Calculated properties

We ran HSE06 on Sb2Se3 (R-3c, rhombohedral) and found that its enthalpy of formation is -0.18 eV per atom. As measured, Sb2Se3 (Pnma) has a formation enthalpy of -128 kJ/mol (at 298.15 K, by direct synthesis calorimetry). When Sr3In2As4 (C2/m) is calculated with HSE06, the enthalpy of formation is -0.94 eV per atom. We ran PET-OMat-S (machine-learned potential) on LaCaAuAg (F-43m, cubic) and found that its enthalpy of formation is -0.59 eV per atom. We ran PBEsol on Mg4SSe3 (R3m, rhombohedral) and found that its enthalpy of formation is -1.26 eV per atom. We ran optB88-vdW on Ta2AuGa (Cmm2, orthorhombic) and found that its enthalpy of formation is -0.08 eV per atom. We ran PBEsol on PtRuNi2Si2 (P4mm, tetragonal) and found that its enthalpy of formation is -0.60 eV per atom. When PbMg3TeSSe2 (Cm, monoclinic) is calculated with PBEsol, the enthalpy of formation is -0.91 eV per atom. We ran LDA on W2PtIr (Amm2, orthorhombic) (remark: doubtful: it includes the strain energy of another functional's geometry) and found that its enthalpy of formation is -0.17 eV per atom. We ran PET-OMat-S (machine-learned potential) on Cu4LiI5 (R-3m, rhombohedral) and found that its enthalpy of formation is -0.27 eV per atom. When In3GaSe2S2 (R3m, rhombohedral) is calculated with rev-vdW-DF2, the enthalpy of formation is -0.55 eV per atom. When YbRu2P2 (I4/mmm, tetragonal) is calculated with LDA (remark: doubtful: it includes the strain energy of another functional's geometry), the enthalpy of formation is -1.08 eV per atom. When Pb3CdSe4 (R-3m, rhombohedral) is calculated with PBEsol, the enthalpy of formation is -0.52 eV per atom. When LiAuSb2 (C2/m) is calculated with r²SCAN+rVV10 (remark: doubtful: it includes the strain energy of another functional's geometry), the enthalpy of formation is -0.24 eV per atom. When NaAlAsH (P63mc, hexagonal) is calculated with rSCAN, the enthalpy of formation is -0.56 eV per atom. When Sc2HfZrN2O4 (C2, monoclinic) is calculated with rev-vdW-DF2 (remark: doubtful: it includes the strain energy of another functional's geometry), the enthalpy of formation is -2.91 eV per atom. When NaGaH4 (F-43m) is calculated with PBEsol, the enthalpy of formation is -0.07 eV per atom. We ran LDA on MoIn2SbO8 (Cmmm, orthorhombic) (remark: not the ground state; doubtful: it includes the strain energy of another functional's geometry) and found that its enthalpy of formation is -1.96 eV per atom. When LiZrIrSn (F-43m, cubic) is calculated with LDA, the enthalpy of formation is -0.85 eV per atom. We ran PET-OMat-S (machine-learned potential) on RbNiSe2 (I-4m2) and found that its enthalpy of formation is -0.50 eV per atom. When NbW5V2 (I4/mmm, tetragonal) is calculated with PET-OMAD-S (machine-learned potential), the enthalpy of formation is -0.04 eV per atom. When CdZn3Se2Te2 (R3m) is calculated with r²SCAN+rVV10, the enthalpy of formation is -0.60 eV per atom. When HgGaAlTeS2Se (P1, triclinic) is calculated with r2SCAN, the enthalpy of formation is -0.70 eV per atom. We ran RPA@r²SCAN on VInO2 (R-3m) (remark: doubtful: the cells may be in different spin or electronic states, so their differences needn't come from the stated change) and found that its enthalpy of formation is -1.86 eV per atom. We ran MACE-MPA-0 (machine-learned potential) on Ta2B (R3m) (remark: doubtful: it relaxed to a cell whose proportions differ from the given one's by over 8%) and found that its enthalpy of formation is -0.34 eV per atom. When AgSnBi (F-43m, cubic) is calculated with HSE06 (remark: doubtful: it includes the strain energy of another functional's geometry), the enthalpy of formation is 0.10 eV per atom. We ran PBEsol on Zr2PtRuSi2 (Pmn21, orthorhombic) and found that its enthalpy of formation is -1.11 eV per atom. We ran r2SCAN on Sr2Au (Pnnm) and found that its enthalpy of formation is -0.59 eV per atom. When Zn5SSe3Te (R3m) is calculated with vdW-DF3-opt1, the enthalpy of formation is -0.63 eV per atom. We ran PBEsol on Sc2In2AlN5 (R-3m, rhombohedral) and found that its enthalpy of formation is -0.98 eV per atom. We ran r²SCAN+SOC on LaGeS (P4/nmm, tetragonal) and found that its enthalpy of formation is -1.57 eV per atom. We ran r2SCAN on ZrCu3 (P63/mmc, hexagonal) and found that its enthalpy of formation is -0.08 eV per atom. We ran vdW-DF3-opt2 on In5P3As2 (Imm2, orthorhombic) and found that its enthalpy of formation is -0.19 eV per atom.